Calculated properties

compound  symmetry  case  theory  remark  result  lab value
Ti5Ru  No. 65  -  r2SCAN+SOC  -  cell volume per atom 16.3 Å³/atom  -
Cs2ZrBr5I  No. 107  +0.8% biaxial strain in the (100) plane  HLE17  -  theoretical minimum direct band gap 2.473 eV  -
skippenite (Bi2Se2Te)  R-3m  +1.5% biaxial strain in the (0001) plane  LDA (VWN)  -  theoretical minimum direct band gap 0.508 eV  unstrained Bi2Se2Te (alloy, R-3m): band gap 0.25 eV (ARPES at 10-80 K)
MoRuIrO6  No. 156  -  HSE12s  -  density of states N(E) averaged over approximately E_F ± 0.2 eV 0.168 states/eV per atom; near-E_F spin polarization 27.22 %; maximum local spin moment 1.405 Bohr magnetons  -
Ga3PAs2  No. 119  +2.4% biaxial strain in the (001) plane  WC  -  cell volume per atom 22.7 Å³/atom  -
CaCdSn3O8  No. 8  -  r2SCAN+rVV10  -  E_f -2.06 eV/atom  -
AuGe  No. 194  -  r2SCAN meta-GGA  -  density of states N(E) averaged over approximately E_F ± 0.2 eV 0.317 states/eV per atom; average electron speed at the Fermi level 11.12 10⁵ m/s; direction-averaged Drude plasma frequency 7.571 eV; ab-plane unscreened plasma frequency 7.693 eV; unscreened plasma frequency along c 7.320 eV; direction-averaged ρλ 10.00 10⁻¹⁶ Ω m²  -
Cs2AgBr  R3m  -  HSE06 hybrid DFT  -  density ρ 3.479 g/cc; average nearest-neighbor distance 3.737 Å; lattice parameter a 5.212 Å; c lattice constant 27.60 Å; Br-site bond length averaged over the 6 nearest neighbours 3.689 Å  -
Ag2GeS3  No. 9  -1% biaxial strain in the (010) plane  HSE06 hybrid DFT  -  lowest zone-center optical phonon frequency (negative if imaginary) 24.41 cm-1  -
CsAuC2  No. 123  -  B3LYP+SOC  without LO-TO splitting  maximum zone-center phonon frequency (no LO-TO splitting) 2053 cm-1  highest zone-centre phonon 1993 cm⁻¹ (powder, Raman)
Pt3Ni2Ag  No. 123  -  EAM (force field)  -  elastic tensor component C44 66.75 GPa; polycrystalline Poisson's ratio ν (Hill average) 0.375; aggregate compressional wave velocity V_P 3.938 km s⁻¹; transverse sound velocity v_t of the polycrystalline aggregate 1.760 km s⁻¹; Θ_D (elastic) 247.5 K  -
Ni2ZrTiO6  No. 146  -  rigid-ion Morse (force field)  -  cell volume per atom 11.0 Å³/atom  -
MnNi4  No. 87  -  DFT (PBEsol)  -  transverse sound velocity v_t of the polycrystalline aggregate 3.301 km s⁻¹; Θ_D (elastic) 496.6 K  -
orthorhombic SiS2  Ibam  -  HSE06+D3  -  lattice parameter a 5.566 Å; b-axis lattice constant 10.17 Å; c lattice constant 5.534 Å; density ρ 1.954 g/cc; average nearest-neighbor distance 2.126 Å; smallest first-neighbour distance of sulfur 2.126 Å  a = 5.564 Å (structure determination, on the paper's own axes), density 2020 kg/m³ (298 K)
ordered Mg0.5Zn0.5Se  No. 156  -  B1WC  -  theoretical electronic band gap 2.61 eV  -
ZrMoS3Te  P3m1  -  DFT-LDA  -  cell volume per atom 20.4 Å³/atom  -